{"formula": "silver platinum fluoride Ag2PtF6", "sg": "P-31m", "xc": "DFT (r2SCAN)", "cell volume per atom [Å^3/atom]": 14.7}
{"formula": "HfW", "sg": "Pm-3m", "xc": "DFT (r2SCAN)", "cell volume per atom [Å^3/atom]": 18.3}
{"formula": "Mg2Zn3Se5", "sg": "C2", "xc": "hybrid DFT (HSE06)", "cell volume per atom [Å^3/atom]": 24.4}
{"formula": "titanium nitride Ti6N5", "sg": "C2/m", "xc": "DFT (PBEsol)", "cell volume per atom [Å^3/atom]": 10.1}
{"formula": "FO5Sr3V", "sg": "Cm", "case": "NSP calculation", "xc": "DFT (r2SCAN)", "cell volume per atom [Å^3/atom]": 16.5}
{"formula": "CaV3O7", "sg": "Pnma", "experiment": "volume = 13.02 Å³/atom (275 K, diffraction)", "xc": "r2SCAN+U", "cell volume per atom [Å^3/atom]": 13.0}
{"formula": "Dy2O2S", "sg": "P-3m1", "xc": "r2SCANh", "cell volume per atom [Å^3/atom]": 16.3}
{"formula": "AsHS2", "sg": "Pna2_1", "xc": "DFT (r2SCAN)", "cell volume per atom [Å^3/atom]": 21.2}
{"formula": "cadmium tin oxide Cd2Sn3O8", "sg": "C2/m", "xc": "DFT (r2SCAN)", "cell volume per atom [Å^3/atom]": 13.6}
{"formula": "GeS2", "sg": "Fd-3m", "experiment": "GeS2 (I-42d): volume = 22.88 Å³/atom (diffraction)", "xc": "DFT (r2SCAN)", "cell volume per atom [Å^3/atom]": 19.6}
{"formula": "TaCo3", "sg": "R-3m", "experiment": "volume = 12.21 Å³/atom (diffraction)", "xc": "DFT (r2SCAN)", "cell volume per atom [Å^3/atom]": 11.8}
{"formula": "scandium nickel germanide ScNiGe", "sg": "Pnma", "xc": "r2SCAN+rVV10", "cell volume per atom [Å^3/atom]": 15.2}